DFT results

Q: What does DFT (LDA) give for Cd2HgZn3O6 (P3m1)?
A: The energy of formation is -1.27 eV/atom.

Task: estimate the PET-MAD-S 1.6 (machine-learned potential) result for Sn2S3Se (Ima2) (-1% biaxial strain in the (001) plane).
Answer: volume 24.1 Å³/atom

Q: What does N12 give for hexagonal WSi2 (P6222) (+1.6% uniaxial strain along [11-20]) (remark: without LO-TO splitting)?
A: The top optical phonon is 417 cm-1.
In experiments on WSi2 (I4/mmm), the highest zone-centre phonon is 450 cm⁻¹ (film, Raman scattering).

Q: What does DFT-HSE06 give for Hg₂Mg₂SSe₃ (P3m1)?
A: The volume is 27.0 Å³/atom.

Q: What does PET-MAD-S 1.6 (machine-learned potential) give for WCaF₆ (P312) (remark: without LO-TO splitting)?
A: The top optical phonon is 642 cm-1.

Q: What does DFT-r2SCAN give for RbKCsRhH6 (P3m1)?
A: The volume is 22.9 Å³/atom.

Task: estimate the DFT-PBEsol result for GeSe2 (Pbcn).
Answer: energy of formation -0.06 eV/atom
In experiments on GeSe2 (P21/c), the formation enthalpy is -102 kJ/mol (by combustion calorimetry in fluorine).

Q: What does MACE-MPA-0 (machine-learned potential) give for IrGe (P2₁3) (fixed CoGe cell) (remark: without LO-TO splitting)?
A: The top optical phonon is 322 cm-1.

Task: estimate the PBEsol+DMFT result for Ti2ZnN (Cmcm).
Answer: theoretical band gap 0.00 eV

Q: What does DFT-HSE06 give for ZnCoCa₂O₂Se₂ (P3m1) (remark: not the ground state)?
A: The density is 4.355 g/cm³, the mean distance to the nearest neighbour is 2.137 Å, the lattice constant a is 3.870 Å, the lattice constant c is 11.60 Å and the mean distance from the Ca site to its 3 nearest neighbours is 2.321 Å.

Q: What does LAK give for MoPt (Pmma) (-1% uniaxial strain along [001])?
A: The theoretical band gap is 0.00 eV.

Q: What does DFT-r2SCAN give for Sr3Sc2Li2O5Se2 (I4/mmm)?
A: The hole mass (harmonic mean over directions) is 0.858 m_e.

Task: estimate the DFT-PBEsol result for Ru₅Ti₃ (P6̄m2) (fixed Mo₃Ru₅ cell).
Answer: density of states within about 0.2 eV of the Fermi level 1.115 states/eV per atom

Q: What does DFT-PBEsol give for ZnAu₂Sr (R3̄m)?
A: The lowest optical phonon at the zone centre (negative if imaginary) is 69.23 cm⁻¹, the resistivity from phonons at 300 K (in the basal plane) is 8.683 μΩ cm, the resistivity from phonons at 300 K (along c) is 33.29 μΩ cm, the electron-phonon coupling constant λ is 0.386 and the electrons' mean free path at 300 K is 11.71 nm.

Q: What does optB88-vdW give for Sn2ZrSe6 (R-3) (-1.2% biaxial strain in the (0001) plane)?
A: The theoretical band gap is 0.15 eV.

Task: estimate the vdW-DF-cx result for CoI₃ (R3̄).
Answer: volume 29.7 Å³/atom